DFT results

AsTiZr [I4/mmm, No. 139] / DFT (r2SCAN) / net magnetic moment μ: 0.00 Bohr magnetons per atom
Br6Cs2CuLu [Fm-3m, No. 225] / DFT (r2SCAN) (remark: without LO-TO splitting) / maximum zone-center phonon frequency (no LO-TO splitting): 184 cm^-1
Ga2InY [P4/mmm, No. 123] / DFT (r2SCAN) / atomic volume: 21.0 Å³ per atom
Al9Si [P4/m, No. 83] / DFT (r2SCAN) / formation enthalpy: 0.06 eV atom⁻¹
P2Rb2Sn [Ibam, No. 72] / DFT (r2SCAN) / net magnetic moment μ: 0.00 Bohr magnetons per atom
Ba4OSb2 [I4mm, No. 107] / DFT (r2SCAN) / formation enthalpy: -1.79 eV atom⁻¹
quaternary Heusler CoMnNiSn / DFT-PBEsol / minimum eigenvalue of the electron-phonon resistivity tensor ρe-ph at 300 K: 8.50 uOhm cm / mean spin polarization of the phonon-limited electrical conductivity: 90 % / magnitude of the mean phonon-limited current spin polarization: 90 % / maximum spin polarization of the phonon-limited current over all directions: 90 %
AgCaSb [P6_3mc, No. 186] / r2SCAN+rVV10 / atomic volume: 24.6 Å³ per atom [experimental value: AgCaSb (Pnma): volume = 24.75 Å³/atom (diffraction)]
CHfNbS2 [P3m1, No. 156] / DFT (r2SCAN) / root-mean-square band velocity at EF: 6.04 10⁵ m/s / r2SCAN mean in-plane plasma frequency ωp,∥: 4.66 eV
CNTi2 [I4_1/amd, No. 141] / DFT-PBEsol / intrinsic coherence length ξ0: 854 nm / electron–phonon coupling constant times mean square phonon energy: 1135 meV² / defect-free London length λL: 42 nm / logarithmic average phonon frequency ω_log: 45.1 meV
Br2CsH [Immm, No. 71] / evGW0 from r2SCAN / smallest direct gap from eigenvalue self-consistent GW0: 7.57 eV
CCl2LaLu [P3m1, No. 156] / r2SCAN+D4 with independent particles and r2SCAN+D4's gap / high-frequency dielectric constant ε∞ in the independent-particle approximation: 7.24 / polarization anisotropy of the absorption onset: 0.09 eV